Simulation summary

1. NaSrVF6 (P312), neutral Sr interstitial, 27-atom cell: HSE06 calculated largest gap near E_F 3.965 eV, M_tot per cell 8 μ_B, maximum site-projected spin moment 2.255 μ_B
2. orthorhombic N3PZn2 (Cmc2_1), selenium substitutional on nitrogen (next to 1 P), 1 in every 18 substituted: HSE06 calculated largest gap near E_F 1.474 eV, calculated gap between the highest occupied and lowest unoccupied levels 1.132 eV, M_tot per cell 1 μ_B, maximum site-projected spin moment 0.122 μ_B; vs experiment: undoped N3PZn2 (Cmc21): band gap 3.8 eV (powder, 295 K, diffuse reflectance)
3. rhombohedral AsP3 (R3), neutral arsenic antisite on the phosphorus site, calculated in a cell of 36 atoms: RS-DDH calculated largest gap near E_F 1.552 eV, calculated gap between the highest occupied and lowest unoccupied levels 1.552 eV
4. beta′-MoO3 (P21/c), Rh substituting for Mo (site 2 of 2), 1 in 8: SCAN0 calculated largest gap near E_F 2.114 eV, calculated gap between the highest occupied and lowest unoccupied levels 2.114 eV, M_tot per cell 3 μ_B, maximum site-projected spin moment 0.902 μ_B; vs experiment: undoped MoO3 (Pnma): optical gap 3.05 eV (direct edge, optical spectra)
5. rhombohedral Mg2O6SnZr (R3): DD-RSH-CAM calculated largest gap near E_F 7.116 eV, calculated gap between the highest occupied and lowest unoccupied levels 7.116 eV
6. rhombohedral Ba3O4Zn (R-3c), neutral barium antisite on the zinc site, calculated in a cell of 32 atoms: PBEsol calculated largest gap near E_F 2.016 eV, calculated gap between the highest occupied and lowest unoccupied levels 2.016 eV
7. triclinic Cu2S4Tl2Zr (P-1), phosphorus substitutional on sulfur (3-fold site), 1 in every 12 substituted: r2SCAN calculated largest gap near E_F 0.495 eV, calculated gap between the highest occupied and lowest unoccupied levels 0.000 eV
8. orthorhombic SrS3 (strontium trisulfide) (Aea2): r2SCANh calculated largest gap near E_F 2.032 eV, calculated gap between the highest occupied and lowest unoccupied levels 2.032 eV
9. Ga4N3P (I-42m): DD-RSH-CAM calculated largest gap near E_F 1.794 eV, calculated gap between the highest occupied and lowest unoccupied levels 1.794 eV
10. cubic K4NbO12Ta3 (Im-3m), neutral interstitial oxygen, calculated in a cell of 40 atoms: LDA calculated largest gap near E_F 1.570 eV, calculated gap between the highest occupied and lowest unoccupied levels 1.570 eV
11. tetragonal BeP2 (beryllium diphosphide) (P4_12_12), lithium substitutional on beryllium, 1 in every 16 substituted: HSE06 calculated largest gap near E_F 1.497 eV, calculated gap between the highest occupied and lowest unoccupied levels 0.000 eV
12. cubic AlPtTa (F-43m): PBEsol calculated largest gap near E_F 0.555 eV, calculated gap between the highest occupied and lowest unoccupied levels 0.555 eV
13. monoclinic AlIn2N6Sc3 (P2/m), neutral vacancy on the nitrogen sublattice (next to 2 In and 4 Sc), calculated in a cell of 24 atoms: BEEF-vdW calculated largest gap near E_F 0.260 eV, calculated gap between the highest occupied and lowest unoccupied levels 0.000 eV
14. RbVN2 (Fd-3m): HSE06 calculated largest gap near E_F 1.283 eV, calculated gap between the highest occupied and lowest unoccupied levels 1.283 eV
15. rhombohedral Sb2Se2Te (R3m): RS-DDH calculated largest gap near E_F 0.563 eV, calculated gap between the highest occupied and lowest unoccupied levels 0.563 eV
16. monoclinic K2Li2Te4Zr (C2): DD-RSH-CAM calculated largest gap near E_F 2.962 eV, calculated gap between the highest occupied and lowest unoccupied levels 2.962 eV
17. tetragonal Ag2MgSnTe4 (I-4): PBEsol calculated largest gap near E_F 0.205 eV, calculated gap between the highest occupied and lowest unoccupied levels 0.205 eV
18. tetragonal S2SeTeZn4 (P-4m2), arsenic substitutional on sulfur, 1 in every 8 substituted: r2SCAN+D4 calculated largest gap near E_F 1.502 eV, calculated gap between the highest occupied and lowest unoccupied levels 0.000 eV
19. Ta2O5 (Cmmm), neutral Au interstitial, 28-atom cell: r2SCAN calculated largest gap near E_F 2.152 eV, calculated gap between the highest occupied and lowest unoccupied levels 0.000 eV; vs experiment: Ta2O5 (phase not stated): band gap 4.0 eV (n-type)
20. spinel CdIn2O4 (Fd-3m), neutral Na interstitial, 28-atom cell: HSE06 calculated largest gap near E_F 2.097 eV, calculated gap between the highest occupied and lowest unoccupied levels 0.000 eV
21. orthorhombic AlFeMgO4 (Imma): DD-PBE0 calculated largest gap near E_F 4.466 eV, calculated gap between the highest occupied and lowest unoccupied levels 4.466 eV, maximum site-projected spin moment 4.138 μ_B
22. 21R-silicon carbide, manganese substitutional on silicon (site 1 of 7), 3.57% Mn substitution: HSE06 calculated largest gap near E_F 0.437 eV, M_tot per cell 3 μ_B, maximum site-projected spin moment 3.232 μ_B; vs experiment: undoped SiC (21R, R3m): band gap 2.86 eV (exciton energy gap, at 4.2 or 6 K)
23. monoclinic MgN3ScSn (Cc), phosphorus substitutional on nitrogen (next to 1 Mg, 2 Sc and 1 Sn), 1 in every 24 substituted: DD-RSH-CAM calculated largest gap near E_F 3.316 eV, calculated gap between the highest occupied and lowest unoccupied levels 3.316 eV
24. tetragonal strontium titanate (I4/mcm): SCAN0 calculated largest gap near E_F 4.436 eV, calculated gap between the highest occupied and lowest unoccupied levels 4.436 eV; vs experiment: band gap 3.26 eV (perovskite, single crystal, 3 K, optical absorption)